Calculated properties

Fe$_{4}$CaSb$_{12}$ skutterudite | r2SCAN | spin polarization ratio near the Fermi energy -81.83 % | largest local magnetic moment (spin contribution) 0.794 Bohr magnetons
Mg2AsP7 (space group P1) | B3LYP | calculated energy band gap 1.65 eV
CsKOsO4 (space group I-4), on the lattice of CsRbOsO4 | PBEsol | mean distance to the closest neighbouring atom 2.103 Å | ⟨d$_{NN}$⟩ (K site, 4-fold coordination) 2.676 Å
C4H10N2O4 (space group P212121), -1% biaxial strain in the (001) plane | r2SCAN+D3(BJ) | average volume per atom 7.7 Å3/atom [lab value: unstrained C4H10N2O4 (P212121): volume 8.11 Å³/atom (diffraction)]